Calculated properties

* S3 Zr1 [P21/m], Al replacing Zr (AlZr), site fraction 1/8: HSE06 hybrid DFT computed largest eigenvalue gap in the neighborhood of the Fermi level 0.895 eV, computed gap between the highest occupied and lowest unoccupied levels 0.684 eV, net μ_spin per cell 1 Bohr magnetons, largest single-site spin moment (m_max) 0.154 Bohr magnetons; vs experimental value: undoped S3 Zr1 (P21/m): band gap 2.0 eV (roughly, at an unstated temperature)
* Ni2 Pd1 Sc3 [P4/mmm], (101) face, film 12.0 angstroms in thickness: PET-OMat-S (machine-learned potential) surface energy 1.52 J m-2
* Cd1 Cu4 S8 Sn2 Zn1 [C2]: HSE06 hybrid DFT cell volume per atom 20.9 Å^3/atom
* MnCo2Al, (110) film, about 10 Å thick: DFT (PBEsol) cell parameter a 3.977 Å, lattice constant b 5.625 Å, mean nearest-neighbour distance 2.400 Å, vertical height h between the lowest and highest atoms 8.137 Å
* Ag1 Au3 In5 [I-4m2], (100) face, film 9.2 angstroms in thickness: WC E_vac − EF 4.14 eV
* RhPt2Zn4 [I4/mmm], neutral Pt interstitial, 28-atom cell, from the pure elements: r2SCAN meta-GGA E_f -0.84 eV
* LiAgCl2 [P-4m2], neutral Ag interstitial, 32-atom cell: DD-PBE0 computed largest eigenvalue gap in the neighborhood of the Fermi level 2.802 eV, computed gap between the highest occupied and lowest unoccupied levels 1.975 eV, net μ_spin per cell 1 Bohr magnetons, largest single-site spin moment (m_max) 0.136 Bohr magnetons
* NiAs-type BaO [P63/mmc], (11-20) face, film 11.2 angstroms in thickness: HSE06 hybrid DFT electron affinity (EA) 0.66 eV; vs experimental value: BaO (Fm-3m): electron affinity 1.3 eV
* Ag5 Pd1 [Cmmm], Au replacing Pd (AuPd), site fraction 1/6: HSE12s (remark: doubtful) density of states N(E) averaged over approximately EF ± 0.4 eV 0.234 states/eV per atom
* C8 Nb3 Ta4 V1 [P2/m]: HISS density of states N(E) averaged over approximately EF ± 0.4 eV 0.284 states/eV per atom
* Co2 Ir1 Ni1 [P-6m2]: HSE06 hybrid DFT computed electronic band gap 0.00 eV
* Mg4 S1 Te3 [Pmm2], neutral Mg vacancy defect (VMg) (next to 4 Te), 32-atom simulation cell: r²SCAN+D3(BJ)-ATM net μ_spin per cell 2 Bohr magnetons, largest single-site spin moment (m_max) 0.284 Bohr magnetons